D022 VAl3 was studied in PBEsol, where its enthalpy of formation equals -0.28 eV per atom. As measured, VAl3 (I4/mmm) has a formation enthalpy of -111 kJ/mol (at 298 K, by calorimetry).